At the DFT-r2SCAN level, calcium thiogallate (space group Cccm) shows a max. principal κL (300 K, BTE, r2SCAN) of 5.44 W/m-K.
According to DFT-r2SCAN, CaRh2O4 (space group Pnma) has a max. principal κL (300 K, BTE, r2SCAN) of 25.12 W/m-K.
According to DFT-r2SCAN, ordered Cd0.5Zn0.5SiP2 (space group I-4) has a max. principal κL (300 K, BTE, r2SCAN) of 15.60 W/m-K.
According to DFT-r2SCAN, polar orthorhombic hafnium oxide (space group Pca21) has a max. principal κL (300 K, BTE, r2SCAN) of 12.37 W/m-K.
According to r2SCAN+rVV10, Ca3As2P (space group P-62m) has a max. principal κL (300 K, BTE, r2SCAN) of 5.29 W/m-K.
At the DFT-r2SCAN level, Zn2TaN3 (space group Cmc21) shows a max. principal κL (300 K, BTE, r2SCAN) of 25.06 W/m-K.
At the DFT-r2SCAN level, skutterudite Rh2Ge3S3 shows a max. principal κL (300 K, BTE, r2SCAN) of 12.64 W/m-K.
At the DFT-r2SCAN level, CuBe2GaSe4 (space group I-4) (temperature: 300) shows a max. principal κL (300 K, BTE, r2SCAN) of 14.62 W/m-K, an isotopically pure average lattice thermal conductivity at 300 K (r2SCAN, BTE) of 14.92 W/m-K, a Γ_4ph/Γ_total of heat-carrying phonons at 300 K (r2SCAN, BTE) of 7.9 %, a κ-weighted median phonon MFP (r2SCAN, BTE, 300 K) of 254.3 nm, a r2SCAN-BTE κl ∥ a at 300 K of 14.62 W/m-K and a κph(300 K) parallel to b from the Peierls–Boltzmann equation at the r²SCAN level of 14.62 W/m-K.
At the DFT-r2SCAN level, YGaTeO6 (space group P-31c) shows a max. principal κL (300 K, BTE, r2SCAN) of 11.61 W/m-K and an increase in κL from natural abundance to isotopically pure at 300 K in r2SCAN of 0.79 %.
As measured, TaCoSn (F-43m) has a thermal conductivity of 5.7 W/(m K) (300 K, less the electrons' part). According to DFT-r2SCAN, half-Heusler TaCoSn (temperature: 300) has a max. principal κL (300 K, BTE, r2SCAN) of 23.20 W/m-K, an isotopically pure average lattice thermal conductivity at 300 K (r2SCAN, BTE) of 23.72 W/m-K, a Γ_4ph/Γ_total of heat-carrying phonons at 300 K (r2SCAN, BTE) of 3.0 %, a κ-weighted median phonon MFP (r2SCAN, BTE, 300 K) of 55.8 nm, a r2SCAN-BTE κl ∥ a at 300 K of 23.20 W/m-K and a κph(300 K) parallel to b from the Peierls–Boltzmann equation at the r²SCAN level of 23.20 W/m-K.
According to DFT-r2SCAN, Cu2InAlSe2S2 (space group C2) has a max. principal κL (300 K, BTE, r2SCAN) of 5.49 W/m-K.
According to DFT-r2SCAN, magnesium bismuthate (space group P42/mnm) has a max. principal κL (300 K, BTE, r2SCAN) of 13.79 W/m-K.
According to DFT-r2SCAN, Ca2NdTaO6 (space group Pc) has a max. principal κL (300 K, BTE, r2SCAN) of 1.91 W/m-K.
At the DFT-r2SCAN level, lithium strontium orthosilicate (space group I-42m) shows a max. principal κL (300 K, BTE, r2SCAN) of 5.61 W/m-K.
According to DFT-r2SCAN, magnesium sulfite (space group Pnma) has a max. principal κL (300 K, BTE, r2SCAN) of 8.31 W/m-K.
According to DFT-r2SCAN, pyrochlore samarium stannate (temperature: 300) has a max. principal κL (300 K, BTE, r2SCAN) of 5.08 W/m-K, an isotopically pure average lattice thermal conductivity at 300 K (r2SCAN, BTE) of 5.14 W/m-K, a Γ_4ph/Γ_total of heat-carrying phonons at 300 K (r2SCAN, BTE) of 7.7 %, a κ-weighted median phonon MFP (r2SCAN, BTE, 300 K) of 90.9 nm, a r2SCAN-BTE κl ∥ a at 300 K of 5.08 W/m-K and a κph(300 K) parallel to b from the Peierls–Boltzmann equation at the r²SCAN level of 5.08 W/m-K.
At the r2SCAN+rVV10 level, rock-salt CaTe (space group Fm-3m) shows a max. principal κL (300 K, BTE, r2SCAN) of 11.61 W/m-K.
At the DFT-r2SCAN level, zinc tetraborate (space group Cmcm) shows a max. principal κL (300 K, BTE, r2SCAN) of 25.17 W/m-K.
According to DFT-r2SCAN, BaLa2PtO5 (space group P4/mbm) has a max. principal κL (300 K, BTE, r2SCAN) of 2.76 W/m-K.
At the DFT-r2SCAN level, thorium tellurite (space group P21/c) shows a max. principal κL (300 K, BTE, r2SCAN) of 1.72 W/m-K.
According to DFT-r2SCAN, ScGaO3 (space group C2/m) (temperature: 300) has a max. principal κL (300 K, BTE, r2SCAN) of 32.49 W/m-K, an isotopically pure average lattice thermal conductivity at 300 K (r2SCAN, BTE) of 22.30 W/m-K, a Γ_4ph/Γ_total of heat-carrying phonons at 300 K (r2SCAN, BTE) of 3.6 %, a κ-weighted median phonon MFP (r2SCAN, BTE, 300 K) of 66.3 nm, a r2SCAN-BTE κl ∥ a at 300 K of 15.76 W/m-K and a κph(300 K) parallel to b from the Peierls–Boltzmann equation at the r²SCAN level of 32.49 W/m-K.
At the DFT-r2SCAN level, Sc3GaO6 (space group R-3) shows a max. principal κL (300 K, BTE, r2SCAN) of 13.08 W/m-K and an increase in κL from natural abundance to isotopically pure at 300 K in r2SCAN of 0.25 %.
At the DFT-r2SCAN level, SrCaSi (space group Pnma) shows a max. principal κL (300 K, BTE, r2SCAN) of 2.57 W/m-K.
According to DFT-r2SCAN, K2AgSb (space group Cmcm) has a max. principal κL (300 K, BTE, r2SCAN) of 1.04 W/m-K.